Compound & Space group & System & Method & Remark & Highest Γ-point phonon frequency [cm^-1] & measured \\
\hline
Sr$_2$ZrSnO$_6$ & Pmm2, orthorhombic & - & rigid-ion Morse (force field) & doubtful; without LO-TO splitting & 918 & - \\
cubic rhenium trioxide & - & +1.5% biaxial strain in the (110) plane, other dimensions held & WC & without LO-TO splitting & 693 & - \\
HAlO$_2$ & Pmn2$_1$, orthorhombic & - & GGA-PBE & without LO-TO splitting & 2506 & HAlO2 (boehmite, orthorhombic, Cmc21): highest zone-centre phonon = 3290 cm⁻¹ (powder, 300 K, FTIR) \\
Sr2AsF & P4/mmm & -1% biaxial strain in the (001) plane & DFT-LDA & without LO-TO splitting & 281 & - \\